{"formula": "Cu2TeBr6", "sg": "R-3", "xc": "r2SCAN+rVV10", "energy of formation [eV/atom]": -0.57}
{"formula": "La₄Pd₃Pt₃Y₂", "sg": "I4/mmm, no. 139", "xc": "r2SCAN+SOC", "remark": "doubtful: it includes the strain energy of another functional's geometry", "energy of formation [eV/atom]": -0.99}
{"formula": "BLi₂", "sg": "R3̄m, no. 166", "xc": "BLYP", "energy of formation [eV/atom]": -0.19}
{"formula": "Ba₂NaO₅Ta", "sg": "Immm, no. 71", "xc": "PBEsol", "energy of formation [eV/atom]": -2.66}
{"formula": "potassium lanthanum sulfide", "sg": "P6₃/mmc, no. 194", "xc": "HSE06", "remark": "doubtful: it includes the strain energy of another functional's geometry", "energy of formation [eV/atom]": -2.08}
{"formula": "zirconium germanate", "sg": "I4₁/amd, no. 141", "xc": "LDA", "remark": "doubtful: it includes the strain energy of another functional's geometry", "energy of formation [eV/atom]": -2.91}
{"formula": "Cd₂SSe₂TeZn₂", "sg": "Amm2, no. 38", "xc": "r2SCAN", "energy of formation [eV/atom]": -0.72}
{"formula": "AlCuNi₂", "sg": "P4/mmm, no. 123", "xc": "RPA@r2SCAN", "energy of formation [eV/atom]": -0.35, "measured": "AlCuNi2 (alloy, Pm-3m): formation enthalpy -155.6 kJ/mol (high-temperature direct reaction calorimetry)"}